Simulation summary

rock-salt lutetium bismuthide (space group Fm$\bar{3}$m, No. 225), (0 0 1) surface plane, thickness t = 15.6 Å by MACE-MPA-0 (machine-learned potential) => surface formation energy 0.44 J/m²
ordered Hf$_{0.5}$Ti$_{0.5}$Si$_{2}$ (space group Amm2, No. 38), (0 1 0) surface plane, thickness t = 5.4 Å by PET-OMat-S (machine-learned potential) => surface formation energy 1.91 J/m²
Cs$_{2}$Y$_{2}$Hg$_{2}$Se$_{5}$S (space group Amm2, No. 38) by r²SCAN => atomic volume 31.3 Å^3/atom
indium(III) arsenide (InAs) by r²SCAN (remark: doubtful) => Hill shear modulus 28.14 GPa, VRH-averaged elastic modulus E 72.35 GPa, VRH Poisson's ratio 0.286, polycrystalline longitudinal sound velocity 4.118 km s⁻¹, transverse acoustic velocity v$_{T}$ in polycrystalline form 2.256 km s⁻¹, θ$_{D}$ from elastic constants 245.2 K; vs expt.: shear modulus 31.4 GPa (zincblende, isotropic polycrystal average), Young's modulus 76 GPa (polycrystal), Poisson's ratio 0.3, longitudinal speed of sound 4.35 km/s, transverse speed of sound 2.35 km/s, Debye temperature 249 K (sphalerite, 0 K)
ordered Ge$_{1.5}$Si$_{1.5}$N$_{4}$ (space group C2, No. 5), O$_\text{N}$ defect (site 1 of 4), 12.5% O-doped by LDA (remark: doubtful) => total magnetic moment per cell 0.361 μ_B, largest on-site spin moment 0.226 μ_B
Ta2O5 (space group Cmmm), (010) surface, 13.1 Å film by GGA-PBE => surface formation energy 0.59 J/m²
In$_{2}$Ga$_{2}$As$_{3}$Sb (space group Amm2, No. 38) by PET-OMAD-S (machine-learned potential) => formation energy per atom -0.18 eV atom⁻¹
MgCd2Cl6 (space group P-31m), sheet, 2 layers by r²SCAN+D3(BJ) => ⟨d$_{NN}$⟩ 2.540 Å, thickness d from the bottommost to the topmost atom 8.746 Å, average interlayer spacing 5.900 Å
Ru2Rh (space group Cmcm) by GGA-PBEsol => computed band gap 0.00 eV
epsilon-GaTe (space group P-6m2), sheet, 3 layers by HSE06@PBE => computed direct band gap 1.573 eV; vs expt.: GaTe (P63/mmc): smallest direct gap 1.45 eV (film, optical transmission)
manganese phosphorus triselenide (MnPSe$_{3}$) (space group C2/m, No. 12) by MACE-MPA-0 (machine-learned potential) (remark: doubtful: it includes the strain energy of another functional's geometry) => formation energy per atom -0.27 eV atom⁻¹
NbW$_{2}$MoS$_{8}$ (space group Pmm2, No. 25), Nb$_\text{W}^{×}$ defect (site 1 of 2), 24-atom host supercell by PBE+D3(BJ) => mean outward displacement of first-shell atoms from the defect site 0.033 Å, largest displacement of a host atom 0.057 Å
orthorhombic magnesium germanium nitride, V$_\text{N}^{×}$ defect (site 2 of 2), 32-atom host supercell by r²SCAN+D3(BJ)-ATM => total magnetic moment per cell 1 μ_B, largest on-site spin moment 0.089 μ_B
In$_{2}$CS (space group R3m, No. 160), (11$\bar{2}$0) surface plane, thickness t = 5.8 Å by LDA => IP 4.98 eV
stishovite (silicon dioxide) (space group P4$_{2}$/mnm, No. 136), (0 0 1) surface plane, thickness t = 12.1 Å by rigid-ion Morse (force field) => surface formation energy 2.40 J/m²; vs expt.: SiO2 (phase not stated): mean surface energy 0.2577 J/m² (powder, filler surface in air, sum of dispersion and polar components, gravimetric wetting measurement)
orthorhombic barium orthosilicate (space group Pnma, No. 62) by HSE => computed maximum bandgap in the neighbourhood of the Fermi energy 6.465 eV, computed occupied-unoccupied gap 6.465 eV
6H-ZnS (space group P63mc) by LDA => computed band gap 1.81 eV; vs expt.: band gap 3.84 eV (6H)
rhombohedral molybdenum disulphide, Mo$_\text{S}^{×}$ defect (site 2 of 2), biaxial ε$_{∥}$ = -1% on (0001), 36 atoms/cell by rev-vdW-DF2 => mean outward displacement of first-shell atoms from the defect site 0.001 Å, largest displacement of a host atom 0.113 Å
AgGaNBr (space group R3m, No. 160), (11$\bar{2}$0) surface plane, thickness t = 5.0 Å by r²SCAN => computed direct band gap 0.984 eV
ordered Sc$_{0.5}$Al$_{0.5}$N (space group Cm, No. 8), (0 1 0) surface plane, thickness t = 10.1 Å by GGA-PBE => electron affinity χ 1.97 eV
ordered Ga$_{0.5}$Al$_{0.5}$Sb (space group R3m, No. 160), (11$\bar{2}$0) surface plane, thickness t = 6.6 Å by HSE06@PBE => computed direct band gap 0.846 eV
CuPt-ordered GaAlAs2 (space group R3m) by PET-OMat-S (machine-learned potential) => atomic volume 23.7 Å^3/atom
Ti$_{2}$VCN$_{2}$ (space group P3m1, No. 156), (11$\bar{2}$0) surface plane, thickness t = 8.9 Å by LDA (remark: doubtful: it includes the strain energy of another functional's geometry) => surface formation energy 3.29 J/m²
gamma-magnesium silver antimonide, Si$_\text{Sb}$ defect, 1 out of 8 by LDA => DOS near E$_{F}$ (about ±0.4 eV) 0.155 states/eV per atom
Ga$_{4}$N$_{3}$Cl$_{3}$ (space group Cm, No. 8) by PBE+D3(BJ) (remark: doubtful) => hole effective mass (harmonic mean over directions) 5.657 mₑ
Pt$_{4}$Ni$_{4}$Ge$_{3}$Si$_{5}$ (space group Pm, No. 6), Cu$_\text{Ni}$ defect (next to 4 Pt and 6 Si), 1 out of 8 by GGA-PBE => DOS near E$_{F}$ (about ±0.4 eV) 0.294 states/eV per atom
Re$_{2}$Al (space group I4/mmm, No. 139), V$_\text{Re}^{×}$ defect, Al-rich environment, 27 atoms per supercell by SevenNet-l3i5 (machine-learned potential) => E$_{form}$ 1.54 eV
TiMoSi$_{2}$ (space group P2$_{1}$/m, No. 11) by LDA => DOS near E$_{F}$ (about ±0.2 eV) 0.564 states/eV per atom
FeCoB2 (space group Pmc21) by GGA-PBEsol => cell length a 3.007 Å, b 3.904 Å, lattice parameter c 5.190 Å, crystallographic density D$_{x}$ 7.436 g/cm3, ⟨d$_{NN}$⟩ 1.950 Å, minimum distance between any two atoms 1.823 Å
NaBiTe2 (space group R-3m), (11-20) surface, 9.0 Å film by AM05 => computed band gap 1.24 eV
TaNbRu2 (space group P4/mmm), (110) surface, 6.4 Å film by GGA-PBEsol => workfunction 4.63 eV
zinc-blende indium(III) nitride, (1 1 0) surface plane, thickness t = 3.6 Å by WC => computed band gap 1.14 eV; vs expt.: bulk InN (zincblende, F-43m): band gap 0.61 eV (direct)